First-principles data

MACE-MPA-0 (machine-learned potential) run on LaTaNi₂Ge₂ [P3̄m1] finished: elastic modulus C44 = 59.65 GPa, polycrystalline Poisson's ratio ν (Hill average) = 0.281, longitudinal wave speed cL in a polycrystal = 4.647 km s⁻¹, isotropic aggregate VS = 2.563 km s⁻¹, θD from the mean sound velocity = 324.8 K
PBEsol run on Be3HgTe4 [P-43m] (remark: doubtful) finished: low-frequency dielectric constant = 11.5
WC run on LiYS₂ [P3̄m1] finished: E_f = -1.88 eV per atom
PBEsol+SOC run on Sn₂C [Fm3̄m] finished: E_f = 1.32 eV per atom
PBEsol run on Ta₄Mo [R3̄m] finished: volume = 17.1 A^3/atom
SOGGA run on LiInS2 [P3m1] finished: me* = 0.55 mₑ
r²SCAN run on chalcopyrite MgSiAs₂ finished: a-axis lattice constant = 5.916 Å, cell parameter along the c axis = 10.69 Å, density = 3.589 g/cc, average nearest-neighbor distance = 2.424 Å, minimum first-shell distance around Si = 2.359 Å, longest Si–neighbour distance in the first coordination sphere = 2.359 Å [expt.: a = 5.908, c = 10.6 Å]
r²SCAN run on BaSrTaNbO₇ [P1] finished: density = 4.860 g/cc, average nearest-neighbor distance = 1.969 Å, a-axis lattice constant = 5.595 Å, cell parameter along the b axis = 6.373 Å, cell parameter along the c axis = 6.402 Å, mean nearest-neighbour (NN) distance of strontium for a coordination number of 6 = 2.520 Å
r²SCAN run on Mg₂HfO₄ [Fd3̄m], at 8 GPa finished: theoretical band-gap energy = 5.45 eV
MACE-MPA-0 (machine-learned potential) run on Hf₃VSi₂ [Cmmm] finished: highest Γ-point phonon frequency of the simulation cell = 310.2 cm-1
AM05 run on Ga₃Al₂P₄As [R3m] finished: harmonic mean of the directional hole effective masses = 0.270 mₑ
PBEsol+U run on Cu₂GaAlTe₄ [I4̄] (remark: doubtful) finished: me* = 0.21 mₑ
r²SCAN run on Sr₄N₂HI [R3̄m], fixed Ba₄N₂HI cell finished: lowest optical phonon frequency at Γ (imaginary shown as negative) = 23.51 cm-1, mean electronic dielectric constant ε∞ = 4.718, static refractive index n(0) averaged over directions = 2.172, extraordinary minus ordinary refractive index = -0.050
vdW-DF-C09 run on Sn₃S₅Te [P31m] (remark: doubtful: it relaxed to a cell whose proportions differ from the given one's by over 8%) finished: me* = 0.30 mₑ
PET-OMAD-S (machine-learned potential) run on Ca₃As₂P [P6̄2m] finished: volume = 24.8 A^3/atom
PET-MAD-S 1.6 (machine-learned potential) run on WIr₃O₈ [R3̄] (remark: without LO-TO splitting) finished: highest optical phonon frequency at Γ = 691 cm-1
HSE06 run on SrAgCuSi₂ [I4̄m2] finished: elastic modulus C33 = 143.6 GPa, elastic modulus C44 = 57.84 GPa, polycrystalline Poisson's ratio ν (Hill average) = 0.241, longitudinal wave speed cL in a polycrystal = 5.119 km s⁻¹, isotropic aggregate VS = 2.989 km s⁻¹, θD from the mean sound velocity = 370.1 K
SOGGA run on AgPt [P4/nmm], fixed RuPt cell finished: electronic DOS in a window of about ±0.2 eV centered on the Fermi energy = 0.784 states/eV per atom, average Fermi velocity = 4.510 10⁵ m/s, direction-averaged Drude plasma frequency = 6.607 eV, in-plane Drude plasma frequency = 7.348 eV, ρ × λ (directional average) = 7.446 10⁻¹⁶ Ω m², basal-plane ρλ = 5.950 10⁻¹⁶ Ω m²
LDA run on Li₃Lu₂ScPt₃Ge₃ [Imm2] (remark: doubtful: it includes the strain energy of another functional's geometry) finished: E_f = -0.92 eV per atom
SevenNet-0 (machine-learned potential) run on CaIn₂PbBr₆ [R3], under uniaxial strain of -3% in the [0001] direction finished: volume = 37.2 A^3/atom
HSE06+D3(BJ) run on HSbS2 [C2/m], +1.6% biaxial strain in the (010) plane finished: theoretical band-gap energy = 1.91 eV
G0W0+BSE run on KLi2F3 [Immm], -0.8% biaxial strain in the (010) plane finished: binding energy E_bind of the lowest momentum-direct exciton = 1.748 eV, E_opt (first bright exciton) = 10.13 eV, RI at 589 nm (incl. excitons) = 1.412
PBEsol run on BeZn₂CdSe₄ [P4̄2m] finished: lowest optical phonon frequency at Γ (imaginary shown as negative) = 55.29 cm-1, mean electronic dielectric constant ε∞ = 7.154, static refractive index n(0) averaged over directions = 2.675
N12 run on MgY₂Cd [P4mm] finished: electronic DOS in a window of about ±0.2 eV centered on the Fermi energy = 1.102 states/eV per atom, average Fermi velocity = 3.315 10⁵ m/s